Computed values

| Crystal | Symmetry | Case | Theory | Remark | Result | observed |
|---|---|---|---|---|---|---|
| Pb3ZrPtO7 | #107 | - | PBEsol | - | lattice constant a 4.029 Å; lattice constant c 21.26 Å; density 9.811 g/cm³; mean distance to the nearest neighbour 2.135 Å | - |
| hexagonal molybdenum phosphide | - | -2% isotropic strain within the (0001) plane | LAK | - | calculated band gap 0.00 eV | unstrained MoP (P-6m2): band gap = 0 eV (a metal, no gap) |
| Ga4SeS3 | Pm | - | PBEsol+D3(BJ) | doubtful: it includes the strain energy of another functional's geometry | energy of formation -0.59 eV/atom | - |
| ZrTiGe2 | #31 | lattice fixed to that of ZrTiSi2 | PBE | - | density of states within about 0.2 eV of the Fermi level 0.268 states/eV per atom | - |
| Er3Mn4Si4 | Immm | - | PBE | - | energy of formation -0.52 eV/atom | - |
| Zn3As2 | Ia-3 | - | PBE | - | volume 21.2 Å³/atom | Zn3As2 (Pn-3m): volume = 19.61 Å³/atom (diffraction) |
| RuAl2 | #139 | pressurized to 12 GPa | PBEsol | - | volume 13.0 Å³/atom | - |
| NiAl2 | #12 | -1.5% isotropic strain within the (001) plane | EAM (force field) | - | volume 12.9 Å³/atom | - |
| ZrSnSe4 | #115 | pressurized to 2 GPa | LDA | - | volume 23.4 Å³/atom | - |
| MoRu | P-6m2 | +1.6% biaxial strain in the (0001) plane, other dimensions held | PBEsol | - | lowest optical phonon at the zone centre (negative if imaginary) 131.7 cm⁻¹ | - |
| 1T-palladium ditelluride | - | - | PBEsol | without LO-TO splitting | top optical phonon 185 cm-1 | - |
| NiAs-type AuSn | - | - | PBEsol | - | density of states within about 0.2 eV of the Fermi level 0.317 states/eV per atom; mean Fermi velocity 11.41 10⁵ m/s | - |